At the HSEsol level, Cl1 In1 S4 Sb2 [C2/m] shows a volume of 24.0 Å³/atom. Experiment gives it a volume of 24.32 Å³/atom (293 K, diffraction).

According to revPBE, K2CuNbS4 [Fddd] has a volume of 29.6 Å³/atom. In experiments on it, the volume is 26.50 Å³/atom (diffraction).

According to r²SCAN+D4, Ba2 In2 Se5 [Pbca] has a volume of 31.1 Å³/atom. Experiment gives it a volume of 30.57 Å³/atom (diffraction).

At the HSEsol level, pyromorphite (Pb5(PO4)3Cl) shows a volume of 14.8 Å³/atom. Experiment gives it a volume of 15.14 Å³/atom (diffraction).

According to r2SCAN, inyoite (CaB3O3(OH)5·4H2O) has a volume of 8.3 Å³/atom.

According to revPBE, Na2 O13 Ti6 [C2/m] has a volume of 12.8 Å³/atom. When it is measured, the volume is 12.20 Å³/atom (diffraction).

According to r2SCAN, Ag1 Hf1 [P4/nmm] has a volume of 19.3 Å³/atom.

At the PBE level, Pt2Al3 [P-3m1] shows a volume of 16.3 Å³/atom.

According to rev-vdW-DF2, Cs3Bi2I6Cl3 [P-3m1] has a volume of 41.9 Å³/atom.

At the rev-vdW-DF2 level, As1 Br1 Hg3 S4 [P63mc] shows a volume of 25.3 Å³/atom.

According to PBE+D3, BaCuB2O5 [C2] has a volume of 13.2 Å³/atom. As measured, it has a volume of 13.04 Å³/atom (diffraction).

According to r2SCAN, δ-CsPbI3 [Pnma] has a volume of 46.7 Å³/atom. Measurements on it find a volume of 44.51 Å³/atom (295 K, diffraction).

According to r²SCANh, HgIn2Te4 [I-42m] has a volume of 35.8 Å³/atom. In experiments on HgIn2Te4 (I-4), the volume is 33.81 Å³/atom (diffraction).

According to optB88-vdW, monoclinic MoO2 has a volume of 11.1 Å³/atom. In the lab, it shows a volume of 10.96 Å³/atom (diffraction).

According to vdW-DF-cx, orthopyroxene MnGeO3 has a volume of 12.2 Å³/atom. Experiment gives it a volume of 12.07 Å³/atom (diffraction).

At the rVV10 level, alpha-CdSO4 [Pmn21] shows a volume of 12.5 Å³/atom. Measurements on it find a volume of 12.12 Å³/atom (diffraction).